DFT results

Hf2S2Se2Te2Zr (C2) by vdW-DF-cx (remark: doubtful: it includes the strain energy of another functional's geometry) → energy of formation -1.3 eV per atom
(11-20)-oriented ordered MgS0.5Se0.5 surface (R3m), d_slab = 6.1 Å by GGA-PBE → electron affinity 3.3 eV
(11-20)-oriented wurtzite carborundum surface, 4.6-Å-thick slab passivated with hydrogen by PBE+D3 → electron affinity 1.9 eV
AsIn4P2Sb (Pm) by GGA-PBEsol → theoretical band gap 0.0 eV
CdGeO3 (R-3c) by GGA-PBEsol → volume 10 Å³ per atom [measured: CdGeO3 (C2/c): volume = 13.41 Å³/atom (diffraction)]
Bi3S2SbTe4 (Cm), ultrathin sheet, 1 layer thick by r2SCAN+D3(BJ) → mean distance to the nearest neighbour 2.929 Å, height between the outermost atoms 7.387 Å, lattice constant a 4.225 Å, lattice constant b 7.314 Å
zinc-blende InAs (F-43m) by GGA-PBEsol → lattice constant a 6.087 Å [measured: a = 6.06 Å (cubic)]
WGeSi (I4mm), (110) surface, 4.6 Å film by GGA-PBE → work function 4.5 eV
CoGe3Ni3Si (Pm), neutral silicon-on-nickel antisite defect (SiNi) (next to 2 Co, 4 Ge, 2 Ni and 2 Si), 32-atom supercell, elemental reference states by r2SCAN+rVV10 (remark: doubtful: it includes the strain energy of another functional's geometry) → defect formation energy 2.2 eV
KPb2 (Fd-3m) by GGA-PBEsol (remark: doubtful) → density of states within about 0.4 eV of the Fermi level 0.667 states/eV per atom
In3GaN4 (Cm), (010) surface, 5.2 Å film by SCAN → ionization potential 5.5 eV
MoNbS3Se (P3m1), substitutional tellurium on the sulfur site (TeS) (site 2 of 3), 1 out of 12 by DFT-LDA (remark: doubtful) → density of states within about 0.4 eV of the Fermi level 0.412 states/eV per atom
Ga2NP (P3m1), neutral N vacancy, 36-atom cell, from the pure elements by GGA-PBEsol → defect formation energy 1.7 eV
NbSSe (R3m), ultrathin sheet, 3-layer stack by MS2 → density of states within about 0.2 eV of the Fermi level 0.871 states/eV per atom
germanium (Ge) by GGA-PBEsol → bulk modulus 68 GPa [measured: bulk modulus = 77 GPa (experimental reference value)]
PtSi2Ti (Pmn2_1) by DFT-LDA → density of states within about 0.2 eV of the Fermi level 0.381 states/eV per atom
(110)-oriented ordered Na0.5Li0.5Cl surface (P4/mmm), d_slab = 10.7 Å by GGA-PBEsol → electron affinity 1.4 eV
SeTeW (Pm), ultrathin sheet, 2-layer stack by r2SCAN+rVV10 (remark: doubtful) → work function 4.7 eV
ruthenium metal (Ru), (10-10) surface plane, d_slab = 4.7 Å by MACE-MPA-0 (machine-learned potential) → surface energy 2.7 J/m²
alpha-cristobalite silicon dioxide (P4_12_12), neutral fluorine interstitial (F_i), supercell size: 24 atoms by PW91 → net spin moment of the cell 1 μB, largest spin moment on one atom 0.265 μB
(110)-oriented half-Heusler lithium zinc nitride surface, d_slab = 10.4 Å by HSE06@PBE → theoretical band gap 1.5 eV [measured: bulk LiZnN (F-43m): band gap = 1.98 eV (photoacoustic spectroscopy)]
LaI (P63/mmc), (11-20) surface, 8.0 Å film by GGA-PBEsol (remark: doubtful: it includes the strain energy of another functional's geometry) → surface energy 0.7 J/m²
(110)-oriented B1 scandium monophosphide surface, d_slab = 9.3 Å by DFT-LDA → density of states within about 0.2 eV of the Fermi level 0.337 states/eV per atom
(100)-oriented ordered W0.4Mo0.6 surface (C2/m), d_slab = 6.5 Å by r²SCAN (remark: doubtful: it includes the strain energy of another functional's geometry) → surface energy 3.3 J/m²